DFT results

Within HSE06+D3, C₅H₅I₃Zr in P2₁/m, No. 11 (at 1.5 GPa) is found to have a computed energy band gap of 3.16 eV.
Within HSE06, Cs₂SnClBr₅ in I4mm, No. 107 is found to have a computed energy band gap of 2.61 eV.
half-Heusler YNiSb (-1.6% equibiaxial strain in (001)) was studied in LDA, where its computed energy band gap equals 0.26 eV.
pyrite-type SiN₂ (+2.4% [001] uniaxial strain, lateral dimensions fixed) was studied in r2SCAN+rVV10, where its computed energy band gap equals 5.68 eV.
Ti₃Fe in P6₃/mmc, No. 194 was studied in PBEsol, where its computed energy band gap equals 0.00 eV.
SrMgSi in Pnma (-2% uniaxial strain along [100]) was studied in r2SCAN (remark: doubtful: the gap is so narrow that the bands may be crossed or inverted), where its computed energy band gap equals 0.14 eV.
Within SOGGA, TlCuSnTe3 in P21/m is found to have a computed energy band gap of 0.00 eV.
Within HSE06, FeC₄O₄ in Ibam, No. 72 (uniaxially strained by +2% along [100]) is found to have a computed energy band gap of 3.07 eV.
Within rev-vdW-DF2, VW₃S₄Te₄ in Pm, No. 6 is found to have a computed energy band gap of 0.00 eV.
Within HSE06, ZnGa2Se4 in Fd-3m is found to have a computed energy band gap of 1.36 eV. Experiment gives ZnGa2Se4 (defective stannite, I-42m) a band gap of 2.44 eV (single crystal, 0 K, temperature-dependent optical absorption).
NaCrS₂ in P-3m1, No. 164 (constrained to the NaCrSe₂ lattice) was studied in HISS, where its computed energy band gap equals 2.64 eV.
Mg₂NbSb₃ in Cmcm, No. 63 was studied in HSE06, where its computed energy band gap equals 0.00 eV.
Y2Au3Si in Pmm2 was studied in HSE06, where its computed energy band gap equals 0.00 eV.
Within GLLB-SC, LN-type ZnSnO₃ is found to have a computed energy band gap of 3.25 eV. Measurements on it find a band gap of 3.4 eV.
Hf₃Zr₂NbN₆ in P3m1, No. 156 was studied in PBEsol, where its computed energy band gap equals 0.00 eV.
Within WC, Cu₂InBSe₄ in C2, No. 5 is found to have a computed energy band gap of 0.51 eV.
Within v2-sregTM, AlB₂ in P6/mmm, No. 191 (+3% [11-20] uniaxial strain, lateral dimensions fixed) is found to have a computed energy band gap of 0.00 eV.
Sr₃V₂O₈ in C2, No. 5 was studied in r2SCANh, where its computed energy band gap equals 4.95 eV. Measurements on Sr3V2O8 (R-3m) find a band gap of 3.45 eV (powder, 295 K, UV-visible diffuse reflectance).
NaCP in Cm (at 0.5 GPa) was studied in HSE06, where its computed energy band gap equals 2.87 eV.
Within HSE06@PBE, ordered WS₁.₅Se₀.₅ in Cm, No. 8 is found to have a computed energy band gap of 1.43 eV.
Ca₂ScSbO₆ in Fm-3m, No. 225 was studied in QSGW, where its computed energy band gap equals 6.96 eV.
Within revTPSS, NaLiBeGeSe4 in I-4 (-1% uniaxial strain along [001]) is found to have a computed energy band gap of 2.17 eV.
Pt2Si3 in P-3m1 (on the lattice of Pt2Al3) was studied in PBEsol, where its computed energy band gap equals 0.00 eV.
Within PBEsol, Zr₄Ag in C2/m, No. 12 is found to have a computed energy band gap of 0.00 eV.